Within LDA, CuInSSe (I212121) (-3% biaxial strain in the (001) plane) is found to have a computed band-gap energy of 0.00 eV. Experimentally, unstrained CuInSSe (alloy, I-42d) has a band gap of 1.2 eV. InGaAlP3 (Imm2) was studied in GGA-PBEsol, where its computed band-gap energy equals 1.42 eV. W3Ti2 (C2/m) was studied in EAM (force field), where its volume per atom equals 16.7 Å³/atom. AuAg2CuIn12 (Pmm2) was studied in PET-MAD-S 1.6 (machine-learned potential), where its volume per atom equals 24.3 Å³/atom. Within GGA-PBEsol, YScInN3 (P3m1) (remark: doubtful) is found to have an orientationally averaged effective hole mass (harmonic average) of 0.412 m₀. ordered Cd0.25Zn0.75O (Amm2) was studied in GGA-PBEsol, where its ΔEf equals -1.32 eV atom⁻¹. Within GGA-PBEsol, ordered Sn0.5Si0.5O2 (F-43m) is found to have a Poisson's ratio from the Hill-averaged bulk and shear moduli of 0.407, a longitudinal wave speed cL in a polycrystal of 7.381 km/s, a S-wave velocity of the polycrystalline material of 2.926 km/s and an elastic Debye temperature θD of 350.1 K. InGa2ScN4 (P3m1) (+1% uniaxial strain along [0001]) was studied in GW (G0W0 from PBE), where its computed band-gap energy equals 1.91 eV. Within GGA-PBE, chalcopyrite ZGP is found to have an electron effective mass of 0.37 m₀. Ta2Nb5N7 (C2/m) was studied in MACE-MPA-0 (machine-learned potential) (remark: without LO-TO splitting), where its highest phonon wavenumber at q = 0 (without LO–TO splitting) equals 561 cm⁻¹. Fe3NiB4 (Imm2) was studied in GGA-PBEsol, where its cell parameter a equals 2.912 angstrom, its unit-cell parameter b equals 2.912 angstrom, its unit-cell parameter c equals 14.66 angstrom, its calculated density equals 7.197 g/cc, its nearest-neighbor distance averaged over all atoms equals 1.947 angstrom and its shortest center-to-vertex distance in the Ni coordination polyhedron equals 2.095 angstrom. Within SevenNet-l3i5 (machine-learned potential), V6AlP (Pm-3) is found to have a lowest Γ-point phonon frequency excluding acoustic modes (imaginary reported as negative) of 157.6 cm⁻¹. NiPt (P-3m1) was studied in LAK, where its magnetization M equals 0.73 μB/atom. In the lab, Ni0.5Pt0.5 (alloy, Fm-3m) shows a saturation moment per atom of 0.22 μB (average moment per atom). Ba2HfZrO6 (P4/mmm) was studied in GGA-PBEsol (remark: without LO-TO splitting), where its highest phonon wavenumber at q = 0 (without LO–TO splitting) equals 734 cm⁻¹. Within GGA-PBE, Mn2SeTe (P3m1) (on the lattice of Zn2SeTe) is found to have a nearest-neighbor distance averaged over all atoms of 2.533 angstrom and an average Mn-site bond length (4 nearest neighbors) of 2.588 angstrom. Within GGA-PBEsol, ruthenium monosilicide (Fm-3m) is found to have an average vF of 3.181 10⁵ m/s and a ΔE relative to P213 of 703.9 meV/atom. BaTiTe3 (P63/mmc) was studied in GGA-PBE, where its volume per atom equals 32.6 Å³/atom. Within vdW-DF-cx, ordered Hf0.5Ti0.5O2 (I-4m2) (at 5 GPa) is found to have a computed band-gap energy of 2.19 eV. As measured, Hf0.5Ti0.5O2 (orthorhombic, Pbcn) has an optical gap of 3.42 eV (film, annealed, indirect allowed transition, XPS Hf:Ti 0.38:0.62, optical absorption). BaAgAs (P63/mmc) (-1.5% biaxial strain in the (10-10) plane) was studied in HSEsol, where its computed Eg^dir equals 0.590 eV. Within r²SCAN, LiZr2S4 (C2/m) (-1.2% biaxial strain in the (100) plane) is found to have an average DOS within approximately ±0.2 eV of the Fermi level of 0.317 states/eV per atom, an energy difference ΔE with respect to the unstrained lattice of 3.283 meV/atom and a mean in-plane stress σ∥ (positive = tensile) of -2.099 GPa. Within r²SCAN, InAl2As2Bi (P3m1) is found to have a volume per atom of 27.5 Å³/atom. ordered W0.5Mo0.5N (Cc) (-3% biaxial strain in the (001) plane, other dimensions held) was studied in r²SCAN (remark: doubtful), where its energy difference ΔE with respect to the unstrained lattice equals 46.45 meV/atom. CrNiSe2 (P-3m1) (at 5 GPa) was studied in r²SCAN, where its volume per atom equals 16.1 Å³/atom. Within AM05, BaMg2P2 (P-3m1) (+2.4% biaxial strain in the (10-10) plane, other dimensions held) is found to have an energy difference ΔE with respect to the unstrained lattice of 11.19 meV/atom and a mean in-plane stress σ∥ (positive = tensile) of 2.820 GPa.